PBE gives MgB2TiO6 (No. 148) a V/N of 9.5 Å^3/atom.
PBEsol gives HfTaC2 (No. 166) (on the lattice of TiTaC2) a mean nearest-neighbor separation of 2.176 angstrom and a mean Hf-site bond distance (CN = 6) of 2.210 angstrom.
PBEsol gives YSbTe4 (P-6m2) a near-Fermi-level density of states (DOS, window half-width ≈ 0.2 eV) of 0.592 states/eV per atom.
PW91 gives Au4C3 (No. 166) (remark: doubtful: it includes the strain energy of another functional's geometry) a formation energy of 1.63 eV per atom.
PBE gives a 2D sheet of BSb a cell length a of 3.730 angstrom, a mean nearest-neighbor separation of 2.153 angstrom and a thickness t measured between outermost atomic centres of 0.000 angstrom.
HSE06@PBE gives ordered Na0.5Li0.5TaO3 (No. 146) a calculated lowest direct bandgap of 5.199 eV.
r2SCAN predicts that Li2MgSb (P4/mmm) has a formation energy of -0.48 eV per atom.
LDA (VWN) gives FeNi2Ge (No. 123) (+2% biaxial strain in the (001) plane, other dimensions held) (remark: not the ground state) a near-Fermi-level density of states (DOS, window half-width ≈ 0.2 eV) of 0.888 states/eV per atom, a mean magnitude of the group velocity on the Fermi surface of 1.850 10⁵ m/s, a spin polarization around the Fermi energy of -68.48 % and a maximum local spin moment of 2.074 μB.
PET-OMat-S (machine-learned potential) gives Ta6CN2 (No. 149) a V/N of 13.6 Å^3/atom.
PBEsol predicts that ordered NiSi0.25Ge0.75 (No. 6) (+2% uniaxial strain along [010]) has a longest Si bond length in the first coordination shell of 2.426 angstrom and an average lateral strain of -0.818 %.
Experiment gives unstrained GaN (P63mc) a volume of 11.52 Å³/atom (diffraction). GFN1-xTB (tight binding) predicts that rock salt GaN (+0.8% uniaxial strain along [111]) has a V/N of 11.0 Å^3/atom.
Measurements on Ti0.5Nb0.5N (alloy, Fm-3m) find a plasma energy of 8.67 eV (film, ellipsometry) and a plasma energy of 8.57 eV (film, ellipsometry). PBEsol predicts that NbTiN2 (No. 187) has a near-Fermi-level density of states (DOS, window half-width ≈ 0.2 eV) of 0.452 states/eV per atom, a mean magnitude of the group velocity on the Fermi surface of 3.751 10⁵ m/s, an intraband plasma frequency ωp (isotropic average) of 4.373 eV, an ab-plane unscreened plasma frequency of 3.537 eV, an ωp ∥ c of 5.688 eV and an orientationally averaged ρλ figure of merit of 10.87 10⁻¹⁶ Ω m².
PBEsol predicts that BiPTa2O4Se4 (No. 8) has a cell length a of 11.45 angstrom, a length of lattice vector b of 6.841 angstrom, a unit-cell edge length c of 7.175 angstrom, a ρ of 6.674 g/cm^3, a mean nearest-neighbor separation of 2.117 angstrom and a lattice angle β of the conventional cell of 119.6 degrees.
PBEsol gives YSc3AlInN6 (No. 25) (+0.8% uniaxial strain along [100]) a harmonic mean of the directional hole effective masses of 0.451 m₀, a strain energy per atom of 0.787 meV per atom and a uniaxial stress σ (positive in tension) of 2.845 GPa.
PBEsol gives CdPtInPb (F-43m) a near-Fermi-level density of states (DOS, window half-width ≈ 0.2 eV) of 0.512 states/eV per atom and a mean magnitude of the group velocity on the Fermi surface of 9.533 10⁵ m/s.
r2SCAN+rVV10 gives TaSi3C4 (No. 156) (remark: doubtful: it includes the strain energy of another functional's geometry) a formation energy of -0.21 eV per atom.